First-principles data

When Ag2SrCaMg2Si2N6 [C2] is calculated with r²SCAN, the mean atomic volume is 12.8 Å^3/atom.
We ran PBEsol on TaNbIr6 [P-6m2] and found that its mean atomic volume is 14.6 Å^3/atom.
When TiRh4Al5 [P4/mmm] (-0.75% biaxial strain in the (001) plane) is calculated with MS-B86bl, the mean atomic volume is 13.8 Å^3/atom.
We ran TM on HfPdP [P-62m] and found that its mean atomic volume is 15.4 Å^3/atom.
We ran r²SCAN on Ni8Al2P [Immm] and found that its mean atomic volume is 11.2 Å^3/atom.
We ran PBEsol on NaHg2InS4 [Cm] and found that its mean atomic volume is 25.9 Å^3/atom.
We ran PBEsol on InAs [P-6m2] and found that its mean atomic volume is 21.8 Å^3/atom. In the lab, InAs (F-43m) shows a volume of 27.79 Å³/atom (diffraction).
We ran r2SCAN+D3(BJ) on C12H12N2Te2 [P-1] (at 1 gigapascals) (remark: doubtful: the cell isn't fully relaxed) and found that its mean atomic volume is 10.5 Å^3/atom. In experiments on C12H12N2Te2 (P-1) at ambient pressure, the volume is 11.63 Å³/atom (93 K, diffraction).
When CaPb2S3 [I4/mmm] is calculated with SevenNet-l3i5 (machine-learned potential), the mean atomic volume is 26.0 Å^3/atom.
When C12H14N2O2Se4 [P21/c] is calculated with r2SCAN+D3(BJ), the mean atomic volume is 11.5 Å^3/atom.
When ScAgGa [P-6m2] is calculated with PBEsol, the mean atomic volume is 17.9 Å^3/atom.
We ran PBEsol on Ru2Co3Si10 [R-3m] (at 2.5 gigapascals) and found that its mean atomic volume is 13.2 Å^3/atom.
When Fe5Ge2 [Ibam] (-2% biaxial strain in the (001) plane) is calculated with PBEsol, the mean atomic volume is 11.7 Å^3/atom.
When Fe2Co2Al3Si [P4/mmm] (P4/mmm configuration, 25% heteroatomic pairs) is calculated with PET-OMat-S (machine-learned potential), the mean atomic volume is 11.4 Å^3/atom.
When CaHfNb2O8 [I-4m2] is calculated with r²SCAN, the mean atomic volume is 13.7 Å^3/atom.
When scheelite-type ZrSiO4 (biaxially strained by -0.75% in the (110) plane) is calculated with CHGNet 0.3.0 (machine-learned potential), the mean atomic volume is 10.1 Å^3/atom. In the lab, unstrained ZrSiO4 (I41/a) shows a volume of 9.81 Å³/atom (diffraction).
When OsHBr2Cl4 [C2/m] (-2% biaxial strain in the (100) plane) is calculated with HSE06+D3, the mean atomic volume is 26.2 Å^3/atom.
We ran PBEsol on ScAl3N4 [P-43m] and found that its mean atomic volume is 11.4 Å^3/atom.
When NbWS4 [P2/m] is calculated with GFN1-xTB (tight binding), the mean atomic volume is 16.3 Å^3/atom.
We ran SevenNet-0 (machine-learned potential) on Pd3Si4 [C2/m] (+3% biaxial strain in the (100) plane) and found that its mean atomic volume is 16.4 Å^3/atom.
When Mg2Sc2Co [I4/mmm] is calculated with PBEsol, the mean atomic volume is 19.5 Å^3/atom.
We ran r2SCAN+rVV10 on 1T-TaS2 and found that its mean atomic volume is 19.4 Å^3/atom. In the lab, TaS2 (Fmm2) shows a volume of 35.06 Å³/atom (diffraction).
When Hf2CrAg [P4/mmm] is calculated with PBEsol, the mean atomic volume is 17.5 Å^3/atom.
We ran PET-MAD-S 1.6 (machine-learned potential) on Cd6STe5 [P3m1] and found that its mean atomic volume is 33.5 Å^3/atom.
When TiVB2 [Amm2] is calculated with r²SCAN, the mean atomic volume is 9.8 Å^3/atom.
We ran PET-OMat-S (machine-learned potential) on GeSn2 [P-3m1] and found that its mean atomic volume is 32.4 Å^3/atom.
We ran r²SCAN on Fe2IrB3 [R32] and found that its mean atomic volume is 8.9 Å^3/atom.
When ZrPt3SSe7 [Cm] is calculated with r2SCAN+rVV10, the mean atomic volume is 22.4 Å^3/atom.
We ran MACE-MPA-0 (machine-learned potential) on Pt3Ag2Cu2 [C2/m] and found that its mean atomic volume is 15.3 Å^3/atom.
We ran r2SCAN+D3(BJ) on C10H14O4Pt [P-1] and found that its mean atomic volume is 9.1 Å^3/atom. When it is measured, the volume is 9.54 Å³/atom (200 K, diffraction).
When YCo2As2 [I4/mmm] is calculated with LDA, the mean atomic volume is 14.8 Å^3/atom.
When BaCuSeO6 [P312] is calculated with PBEsol, the mean atomic volume is 13.6 Å^3/atom.